First-principles data

Q: What does r2SCAN give for HgReF₆ in R3̄?
A: The calculated E_gap is 1.0 eV.

Q: What does HSE06 give for Ba₂FeH₆ in Fm3̄m?
A: The calculated E_gap is 3.3 eV.

Task: estimate the r2SCAN+rVV10 result for Li₂Pt(OH)₆ in P3̄.
Answer: calculated E_gap 3.1 eV

Q: What does r2SCAN give for Ni4Zn3Si in Im-3m?
A: The calculated E_gap is 0.0 eV.

Q: What does r2SCAN give for Li₅Ni₃O₈ in C2/m?
A: The calculated E_gap is 0.6 eV.

Task: estimate the r2SCAN+rVV10 result for RbKPb2S3 in P-1.
Answer: calculated E_gap 1.9 eV

Q: What does HSE06 give for CaBe₄CN₂ in P4/mmm?
A: The calculated E_gap is 2.2 eV.

Task: estimate the PBE result for Os₂ZrSi in Fm3̄m.
Answer: calculated E_gap 0.4 eV

Task: estimate the HSE06 result for NaSr₂LaTe₄ in Cmmm.
Answer: calculated E_gap 1.4 eV

Task: estimate the r2SCAN result for ZrTiSe₂ in P2₁/m.
Answer: calculated E_gap 0.0 eV

Task: estimate the r2SCAN result for BaCa in P4/mmm.
Answer: calculated E_gap 0.0 eV

Task: estimate the r2SCAN result for Rb₂KIrO₆ in C2/m.
Answer: calculated E_gap 0.7 eV

Q: What does HSEsol give for GeS₂ in P4₂/nmc?
A: The calculated E_gap is 2.3 eV.
Experiment gives GeS2 (amorphous) an optical gap of 3.2 eV (298 K, approximate).

Q: What does HSE06 give for KFePO₄ in I4̄?
A: The calculated E_gap is 4.0 eV.

Task: estimate the r2SCAN result for Li3BN2 in C2/c.
Answer: calculated E_gap 3.7 eV

Q: What does PBE give for YRh₅ in F4̄3m?
A: The calculated E_gap is 0.0 eV.
As measured, YRh5 (P6/mmm) has a band gap of 0 eV (a metal, no gap).

Q: What does r2SCAN give for La₄CdZnO₆S₂ in I4̄m2?
A: The calculated E_gap is 1.4 eV.

Task: estimate the r2SCANh result for Y₄CdS₇ in Cm.
Answer: calculated E_gap 2.0 eV

Task: estimate the r2SCAN+U result for FeO(OH) in Pm.
Answer: calculated E_gap 1.8 eV

Q: What does HSE06 give for LiNdS₂ in C2/m (remark: 4f levels left out)?
A: The calculated E_gap is 1.8 eV.

Q: What does HSE06 give for CuTaS3 in Pnma?
A: The calculated E_gap is 1.3 eV.
Experiment gives it an optical gap of 1.0 eV (roughly, at an unstated temperature, by diffuse reflectance, on a powder).

Q: What does PBE give for Li6NBr3 in Fm-3m?
A: The calculated E_gap is 2.2 eV.

Q: What does HSE06 with spin-orbit coupling give for LuCuS₂ in R3̄m?
A: The calculated E_gap is 2.3 eV.

Q: What does an optimally tuned hybrid with spin-orbit coupling give for Rb₂CuSb in Cmcm?
A: The calculated E_gap is 2.4 eV.